Computed values

PET-MAD-S 1.6 (machine-learned potential) run on orthorhombic O9Pb3Ti2Zr in Pmm2, +1% isotropic strain within the (100) plane finished: E_strain = 1.317 meV per atom, mean biaxial stress (tension positive) = 1.528 GPa
DFT-PBEsol run on cubic PtSbY in F-43m, +2% biaxial strain in (001), no Poisson relaxation finished: E_strain = 13.94 meV per atom, mean biaxial stress (tension positive) = 4.513 GPa
DFT-PBE run on HfVN2 in P-6m2 finished: average volume per atom = 10.2 Å³ per atom
CHGNet 0.3.0 (machine-learned potential) run on hexagonal B2Fe in P6/mmm finished: average volume per atom = 7.3 Å³ per atom; vs measured: volume = 8.12 Å³/atom (diffraction)
DFT-PBEsol run on Pt2Ni2GeSi3 in Pm, +1% uniaxial strain along [100] finished: longest Pt–X distance (X = first-shell neighbor) = 2.852 angstrom, mean transverse strain ε_trans = -0.342 %
GW (G0W0@PBE) run on antifluorite K2O in Fm-3m, +1.6% [111] uniaxial strain finished: theoretical minimum direct band gap = 3.745 eV
DFT-r2SCAN run on orthorhombic HfP2S6 in Fdd2 finished: lattice parameter a = 7.967 angstrom, lattice constant b = 11.43 angstrom, lattice constant c = 21.67 angstrom, volumetric mass density = 2.913 g/cm3, nearest-neighbor distance averaged over all atoms = 2.077 angstrom, shortest S–neighbor distance in the first coordination shell = 2.013 angstrom
AM05 run on rhombohedral C3Hf2NZr2 in R3m, under uniaxial strain of +3% in the [0001] direction, other dimensions fixed finished: N(E) within ~0.2 eV of EF = 0.172 states/eV per atom
DFT-PBE run on tetragonal GeHfSe8SiZr in I-4 finished: average volume per atom = 22.9 Å³ per atom
DFT (LDA) run on Cs2In2Br3F3 in R3m finished: theoretical minimum direct band gap = 2.790 eV
DFT-PBE run on rhombohedral LuO3Y in R32, -2% isotropic strain within the (11-20) plane finished: average volume per atom = 14.1 Å³ per atom
RPBE run on FeO4V-II, +2.25% shear deformation between [001] and [010] (remark: not the ground state) finished: maximum local spin moment = 3.985 μB; vs measured: unstrained FeO4V (P-1): ordered moment = 4.51 μB (for Fe, the largest of three sites, along the ellipse's major axis, at 2 K, by neutron diffraction)